* Ba2MgB6O12 [R-3]: r²SCAN mean atomic volume 11 Å³/atom [experiment: volume 11.57 Å³/atom (293 K, diffraction)]
* Cu2Br3Cl [C2/m]: r2SCAN+U+rVV10 mean atomic volume 24 Å³/atom